DFT results

Formula  Space group  lab value  Method  Remark  Formation enthalpy [eV atom⁻¹]
SeSn3Te2  #139  -  LDA  doubtful: it includes the strain energy of another functional's geometry  -0.29
O2Pr2S  #164  formation enthalpy -1743 kJ/mol (powder, average of compiled experimental values)  r2SCAN+D4  -  -3.57
CdPb5Sn2Te8  #8  -  LDA  doubtful: it includes the strain energy of another functional's geometry  -0.32
MgSTe3Zn3  #160  -  LDA  -  -0.44
Ni4Cu5Al3  P3m1  -  r2SCAN  -  -0.28
Al4As6B3Sb  #44  -  PBEsol  -  -0.01
Pb3SnSe2Te2  P4mm  -  SCAN  doubtful: it includes the strain energy of another functional's geometry  -0.42
In4Sn3  R-3m  -  MS1  doubtful: it includes the strain energy of another functional's geometry  0.05
CrN2Ta  #8  -  MACE-MPA-0 (machine-learned potential)  -  -0.80
ordered Ba0.5Sr0.5O  #123  -  r2SCAN+rVV10  -  -2.89
PtSe10Ti4  #164  -  PET-OMAD-S (machine-learned potential)  doubtful: it includes the strain energy of another functional's geometry  -0.98
Al3CuNi2Y3  #189  -  SevenNet-0 (machine-learned potential)  -  -0.56
KLaHf2O6  Amm2  -  PBEsol  -  -3.40
Bi2RbTlZn2  #164  -  PET-OMat-S (machine-learned potential)  -  -0.09
Cl5Hg2K  #71  -  r2SCAN  -  -1.03
Ba2BiO9ScSn2  #65  -  PBEsol  -  -2.31